Within SevenNet-0 (machine-learned potential), N2 Se1 Th2 (space group P-3m1, no. 164) is found to have a volume of 20.4 Å³ per atom.

Hf1 N3 Nb1 Ti1 (space group I4mm, no. 107) (pressurized to 3 GPa) was studied in HSE06, where its volume equals 10.5 Å³ per atom.

Al1 Ga4 In1 Sb6 (space group P3m1, no. 156) (uniaxial strain ε = -4.5% along [11-20]) was studied in AM05, where its volume equals 29.2 Å³ per atom.

Within LDA, Al4 Cu1 O8 Sc1 (space group R3m, no. 160) is found to have a volume of 9.5 Å³ per atom.

Al1 As4 Ga2 In1 (space group I-42m, no. 121) was studied in PET-MAD-S 1.6 (machine-learned potential), where its volume equals 24.1 Å³ per atom.

Within r²SCAN, Ni1 P1 Sn1 (space group F-43m, no. 216) is found to have a volume of 17.2 Å³ per atom.

Within TM, Al9 Sr1 Y2 (space group R-3m, no. 166) is found to have a volume of 19.8 Å³ per atom.

Within PBEsol+D3, delta-GaSe (uniaxial strain ε = -2% along [11-20]) is found to have a volume of 23.5 Å³ per atom. As measured, unstrained GaSe (P63mc) has a volume of 24.41 Å³/atom (diffraction).

Within r2SCAN+SOC, Ca2 Ge1 Mg2 Sn1 (space group Imma, no. 74) is found to have a volume of 25.6 Å³ per atom.

Within r²SCAN, B7 N3 P2 Sb2 (space group R3m, no. 160) is found to have a volume of 10.9 Å³ per atom.

Within PET-OMat-S (machine-learned potential), Ag3 Ga1 (space group P-6m2, no. 187) is found to have a volume of 17.7 Å³ per atom.

Within rVV10, C1 Se1 (space group Pnma, no. 62) is found to have a volume of 25.6 Å³ per atom.

Ag2 Mg1 Sr1 Zn2 (space group P-3m1, no. 164) was studied in GGA-PBEsol, where its volume equals 21.1 Å³ per atom.

As1 Ba2 (space group I4/mmm, no. 139) was studied in MACE-MPA-0 (machine-learned potential), where its volume equals 38.8 Å³ per atom. Experimentally, it has a volume of 38.07 Å³/atom (diffraction).

Within r²SCAN, Hf2 Nb1 Rh6 Zn3 (space group Immm, no. 71) (uniaxial strain ε = -1.5% along [010]) is found to have a volume of 14.9 Å³ per atom.

Al1 Ga5 N4 P2 (space group P3m1, no. 156) was studied in HISS, where its volume equals 13.6 Å³ per atom.

MgHgZn2S4 (space group R3m) (+2.4% biaxial strain in the (0001) plane) was studied in r2SCAN+D4, where its volume equals 22.3 Å³ per atom.

Within GGA-PBEsol, NaGaSe2 (space group I-42d) is found to have a volume of 26.1 Å³ per atom.

Within r2SCAN+SOC, Ir1 P1 Sb1 (space group P2₁/c, no. 14) (-1.5% equibiaxial strain in (001)) is found to have a volume of 18.2 Å³ per atom.

Ba1 F6 Ir1 (space group R-3m, no. 166) was studied in LDA, where its volume equals 13.3 Å³ per atom. When Ba1 F6 Ir1 (R-3) is measured, the volume is 14.38 Å³/atom (293 K, diffraction).

Within GGA-PBEsol, KNa2InCl6 (space group R-3) is found to have a volume of 27.8 Å³ per atom.

Within r2SCAN+rVV10, Au2 Hf5 Nb1 (space group P-4m2, no. 115) is found to have a volume of 19.4 Å³ per atom.

Within SG4, FrK2F3 (space group P-3m1) (-1.2% uniaxial strain along [0001]) is found to have a volume of 22.2 Å³ per atom.

Ba1 O1 (space group P6₃/mmc, no. 194) (pressurized to 4 GPa) was studied in rigid-ion Morse (force field), where its volume equals 23.9 Å³ per atom.

Al5P2As3 (space group I-4m2) (+2% biaxial strain in the (110) plane) was studied in GFN1-xTB (tight binding), where its volume equals 21.9 Å³ per atom.

Within PET-OMat-S (machine-learned potential), Cd3 Hg2 Te7 Zn2 (space group R3m, no. 160) is found to have a volume of 34.6 Å³ per atom.

Within MACE-MPA-0 (machine-learned potential), La1 Lu1 O6 Y2 (space group P3m1, no. 156) is found to have a volume of 14.2 Å³ per atom.

Within r²SCAN, Heusler YCu2In (space group Fm-3m) is found to have a volume of 17.9 Å³ per atom. In the lab, YCu2In (Fm-3m) shows a volume of 17.98 Å³/atom (diffraction).

Ni3Ag (space group Pmm2) was studied in r²SCAN (remark: doubtful), where its volume equals 12.3 Å³ per atom.

RuIn3 (space group P42/mnm) was studied in GGA-PBEsol, where its volume equals 22.0 Å³ per atom.

Within PET-MAD-S 1.6 (machine-learned potential), RuPSe (space group P21/c) (at 12 GPa) is found to have a volume of 15.4 Å³ per atom.

Cu2In4BiSbTe4 (space group C222) was studied in GGA-PBEsol, where its volume equals 31.8 Å³ per atom.